DFT results

At the an optimally tuned hybrid level, NiMgCaH4 (P213) shows a theoretical band gap E_g of 2.86 eV.
According to r2SCAN, Bi2Ac3Sb (P4/nmm) has a theoretical band gap E_g of 0.00 eV.
According to r2SCAN, Ir3ScNp2 (P63/mmc) has a theoretical band gap E_g of 0.00 eV.
According to r2SCAN, CuK4O4 (I-4) has a theoretical band gap E_g of 1.07 eV.
According to HSE06, triberyllium dinitride (P63/mmc) has a theoretical band gap E_g of 4.65 eV. When Be3N2 (Ia-3) is measured, the band gap is 3.8 eV (film, ellipsometry).
At the r2SCAN level, PuNpAs3Te (P21/m) shows a theoretical band gap E_g of 0.00 eV.
According to DD-r2SCANH with spin-orbit coupling, Bi2Rb3Br9 (P1) has a theoretical band gap E_g of 4.16 eV. Experiment gives Bi2Rb3Br9 (orthorhombic, Pnma) a band gap of 2.62 eV.
According to r2SCAN, lithium chloride (P63/mmc) (no spin) has a theoretical band gap E_g of 6.60 eV. As measured, LiCl (phase not stated) has a band gap of 9.4 eV (minimum gap).
According to HSE06, Cd3Tl2PoTe3 (P21/m) has a theoretical band gap E_g of 1.00 eV.
At the r2SCANh level, SnZrPb2O6 (R3m) shows a theoretical band gap E_g of 4.17 eV.
At the DD-r2SCANH with spin-orbit coupling level, sodium orthogermanate (P-1) shows a theoretical band gap E_g of 6.96 eV.
According to QSGW, CuK3C4 (R-3m) has a theoretical band gap E_g of 6.16 eV.
At the r2SCAN level, MnBaON (P4/nmm) shows a theoretical band gap E_g of 0.70 eV.
At the HSE06 level, ordered CsSn0.5Ge0.5Br3 (Cm) shows a theoretical band gap E_g of 0.90 eV. Measurements on CsSn0.5Ge0.5Br3 (alloy, Pm-3m) find a band gap of 1.9 eV (diffuse reflectance).
At the HSE06 level, BiAuCs2 (Cmme) shows a theoretical band gap E_g of 1.44 eV.
According to HSE06, PtNa2Se2 (Cmc21) has a theoretical band gap E_g of 1.83 eV.